Calculations on the (010) surface of Ga2AlAs3 (Imm2) (18.1 Å film) with r2SCAN meta-GGA yield an ionization potential (IP) of 5.38 eV.

Calculations on a (100) slab of γ-triphosphorus pentanitride (5.2 Å film) with DFT-LDA yield an ionization potential (IP) of 6.95 eV.

Calculations on a 2D form of VCrBr5Cl with HSE06 hybrid DFT (remark: doubtful) yield an ionization potential (IP) of 7.45 eV.

With PBE+D3(BJ), we obtain for a sheet of BiSbSe2Te (P2/m) (2 layers) an ionization potential (IP) of 5.27 eV.

Calculations on a neutral V_Se center in a sheet of gallium(II) selenide (under +2% of biaxial strain in its plane, 36-atom cell) with DFT (PBEsol) yield an ionization potential (IP) of 5.45 eV.

With HSE06@PBE, we obtain for a 2D form of 2H-tungsten disulphide (2 layers) an ionization potential (IP) of 5.52 eV. Measurements on WS2 (R3m) find an ionisation energy of 5.74 eV (film, 1 layer).

With HSE06@PBE, we obtain for a 2D form of WSSe (P-3m1) (3 layers) (remark: doubtful) an ionization potential (IP) of 5.38 eV.

With DFT-LDA, we obtain for a (100) slab of Li2Bi2Se3S (Imm2) (11.2 Å film) an ionization potential (IP) of 5.02 eV.

Calculations on a (010) slab of MgCdZn2Te4 (Cm) (11.2 Å film) with WC yield an ionization potential (IP) of 5.38 eV.

Calculations on a (11-20) slab of Al2GaP2As (P3m1) (7.8 Å film) with SCAN yield an ionization potential (IP) of 5.77 eV.

Calculations on a (11-20) slab of delafossite silver indium oxide (R-3m) (4.9 Å film) with LAK yield an ionization potential (IP) of 5.24 eV.

Calculations on a slab cut parallel to the (001) plane of silicon dioxide (about 9 Å thick) with PBE+D3 yield an ionization potential (IP) of 8.11 eV.

With HSE06@PBE, we obtain for a 2D form of lead(II) selenide (Cmcm) (2 layers) an ionization potential (IP) of 4.79 eV.

Calculations on a (110) slab of zinc blende aluminium phosphide (F-43m) (7.7 Å film) with HSE06 hybrid DFT yield an ionization potential (IP) of 6.32 eV.

With DFT (PBEsol), we obtain for the (010) surface of SnGeSb2Te5 (Cm) (6.1 Å film) an ionization potential (IP) of 4.37 eV.

Calculations on the (110) surface of PdPtS2 (Pmm2) (12.1 Å film) with DFT (PBE) yield an ionization potential (IP) of 5.29 eV.

Calculations on a 2D form of InSbSe2Te with r2SCAN meta-GGA (remark: doubtful) yield an ionization potential (IP) of 5.45 eV.

With r2SCAN meta-GGA, we obtain for a (11-20) slab of SnGe4Si (P3m1) (4.1 Å film, hydrogen-capped) an ionization potential (IP) of 5.10 eV.

With DFT (PBEsol), we obtain for a slab cut parallel to the (110) plane of aluminum nitride (about 11 Å thick, with B for the outermost Al) an ionization potential (IP) of 6.49 eV.

With HSE06 hybrid DFT, we obtain for a (010) film of CdHg2Te3 (about 14 Å thick ({110} on the underlying cubic axes), with Se for the outermost Te) an ionization potential (IP) of 5.64 eV.

With BLYP, we obtain for a (11-20) slab of N-phase sodium niobium oxide (5.5 Å film) an ionization potential (IP) of 5.40 eV.

Calculations on a sheet of Sn3S2Se4 (Cm) (2 layers) with HSE06@PBE (remark: doubtful) yield an ionization potential (IP) of 6.30 eV.

With DFT (PBE), we obtain for a (001) slab of orthorhombic lanthanum scandate (Pnma) (11.3 Å film) an ionization potential (IP) of 5.32 eV.

Calculations on a (010) slab of In3GaN4 (Cm) (3.4 Å film) with HSEsol yield an ionization potential (IP) of 6.11 eV.